formula  symmetry  system  theory  result  observed
Na2VS2F  C2/m  +3.38% shear strain between [010] and [100]  optPBE-vdW  density of electronic states g(E) within roughly 0.4 eV on either side of the Fermi level 0.431 states/eV per atom; maximum atom-resolved spin moment 1.518 μ_B  -
CrTi5ZrN7  R3m  -  r²SCAN  density of electronic states g(E) within roughly 0.4 eV on either side of the Fermi level 0.363 states/eV per atom; spin polarisation near the Fermi level -5.00 %; maximum atom-resolved spin moment 2.403 μ_B  -
Br3 Cs2 I3 Mo1  P-3m1  under biaxial strain of +2% in the (0001) plane  rev-vdW-DF2  density of electronic states g(E) within roughly 0.4 eV on either side of the Fermi level 0.451 states/eV per atom; spin polarisation near the Fermi level 89.94 %; maximum atom-resolved spin moment 1.782 μ_B  -
Co1 Pt3  C2/m  FM configuration  MS0  density of electronic states g(E) within roughly 0.4 eV on either side of the Fermi level 0.844 states/eV per atom; spin polarisation near the Fermi level -7.54 %; maximum atom-resolved spin moment 2.242 μ_B  Co1 Pt3 (Pm-3m): ordered moment = 1.64 μB (for Co, polarized neutron diffraction)
Fe2 Pd5 Pt2  C2/m  ferromagnetic (010) sheets with alternating magnetization  PBEsol  density of electronic states g(E) within roughly 0.4 eV on either side of the Fermi level 1.032 states/eV per atom; maximum atom-resolved spin moment 3.121 μ_B; ΔE relative to the FM-initialized calculation 48.52 meV per Fe atom  -
Co2 Ge3 Pt5 Si1  P3m1  -  PBEsol  density of electronic states g(E) within roughly 0.4 eV on either side of the Fermi level 0.549 states/eV per atom  -
IrCoPbO6  P-31c  -  mBEEF  density of electronic states g(E) within roughly 0.4 eV on either side of the Fermi level 0.600 states/eV per atom  -
C2 P2 Ta3 V1  P-3m1  -  MS-PBEl  density of electronic states g(E) within roughly 0.4 eV on either side of the Fermi level 0.354 states/eV per atom  -